DFT results

compound & space group & case & measured & method & volume [Å³/atom] \\
\hline
BaSrSeTe & R3m & - & - & DFT-PBEsol & 35.6 \\
BaSiSe3 & C2/m & - & - & DFT-PBEsol & 27.8 \\
Ga$_3$AlPBi$_2$As & Pmm2 & - & - & BEEF-vdW & 27.9 \\
ZnAlAsSe & R3m & biaxially strained by -1.5% in the (0001) plane & - & DFT-PBEsol & 22.1 \\
MgZnSi$_2$As$_4$ & Pc & - & - & DFT-r2SCAN & 22.5 \\
Cu$_2$IrMg & P4/mmm & - & - & DFT-HSE06 & 13.5 \\
GeS2 & Pnnm & - & GeS2 (I-42d): volume = 22.88 Å³/atom (diffraction) & DFT-r2SCAN & 22.2 \\
Sn2AsTe & R-3m & - & - & DFT (LDA) & 26.2 \\